First-principles data

Ba3SnS (R3c) was studied in r2SCAN, where its magnetic moment equals 0.00 μB per atom.

Pd₅B (P2₁/c) was studied in r2SCAN, where its mean ε2 of the transitions between bands from 800 to 2500 nm equals 33.9, its mean absorption of a small sphere in water from 700 to 1350 nm equals 4.9 μm² per μm³ and its mean absorption of a small sphere in water from 400 to 700 nm equals 20.6 μm² per μm³.

Within r²SCAN+rVV10, the CoTe₃ (001) surface (Pnnm) (NM calculation) is found to have a work function of 4.78 eV.

Within DD-r²SCANH, LiAlSi3C4 (Pmn21) is found to have a calculated band gap of 3.46 eV.

TlBiS4 (Ibca) was studied in HSE06, where its calculated band gap equals 0.82 eV.

Within r2SCAN, Rb₂ZrAs₂ (Ibam) is found to have a density of 3.68 g/cm³, an energy above competing phases of -22 meV/atom and a cohesive energy of 3.45 eV/atom.

Within r²SCAN+U, Mn₃Fe₅O₁₂ (R3̄) is found to have a magnetic moment of 0.00 μB per atom.

Within HSE06, TlCuHfTe₃ (Pnma) is found to have a calculated band gap of 0.69 eV.

Al₂S₃ (aluminum sulfide) (Cmc2₁) (temperature: 300) was studied in Boltzmann equation in PET-MAD, on a structure that the potential relaxed and DFT didn't, where its share of the lattice thermal conductivity that is tunnelling between modes at 300 K by the Boltzmann equation in a learned potential equals 1.42 %, its share of the heat-carrying phonons' scattering that is by four-phonon collisions at 300 K by the Boltzmann equation in a learned potential equals 9.9 %, its free path beyond which half of the heat is carried at 300 K by the Boltzmann equation in a learned potential equals 63.1 nm, its lattice thermal conductivity along a at 300 K by the Boltzmann equation in a learned potential equals 9.31 W/(m K), its lattice thermal conductivity along b at 300 K by the Boltzmann equation in a learned potential equals 11.23 W/(m K) and its lattice thermal conductivity along c at 300 K by the Boltzmann equation in a learned potential equals 14.15 W/(m K).

The (103) surface of MgCoRhS4 (Imma) (no spin) was studied in r2SCAN, where its surface energy equals 0.98 J/m².

Sn17Ge2 (P1) (no spin) was studied in r2SCAN, where its formation energy equals 0.14 eV per atom.

In the lab, YVO4 (I41/amd) shows a volume of 13.28 Å³/atom (diffraction). YVO4 (I41/amd) was studied in r²SCAN, at 300 K with vibrations, where its volume at 300 K with vibrations by r2SCAN equals 13.40 Å³ per atom.

ScInSe₂ (R3̄m) (temperature: 600, bands: hse06, doping: 19) was studied in Boltzmann transport in two models of scattering (r²SCAN's bands fitted to HSE06's, with spin-orbit coupling), where its two-signed Seebeck coefficient at 600 K equals -34 μV/K.

Within r2SCAN, alpha-SrCN2 (Pnma) is found to have a lattice thermal conductivity along a at 300 K by the Boltzmann equation in r2SCAN of 4.25 W/(m K), a lattice thermal conductivity along b at 300 K by the Boltzmann equation in r2SCAN of 6.26 W/(m K), a lattice thermal conductivity along c at 300 K by the Boltzmann equation in r2SCAN of 3.22 W/(m K), a free path beyond which half of the heat is carried at 300 K by the Boltzmann equation in r2SCAN of 16.2 nm, a mean lattice thermal conductivity with one isotope of each element at 300 K by the Boltzmann equation in r2SCAN of 4.60 W/(m K) and a share of the heat-carrying phonons' scattering that is by four-phonon collisions at 300 K by the Boltzmann equation in r2SCAN of 32.4 %.

SrScGe (P4/nmm) was studied in r2SCAN, where its formation energy equals -0.71 eV per atom.

La₅Rh₃ (P4/ncc) was studied in r2SCAN, where its density equals 7.69 g/cm³, its energy above competing phases equals 10 meV/atom, its cohesive energy equals 5.16 eV/atom and its states at Fermi level equals 0.72 per eV per atom.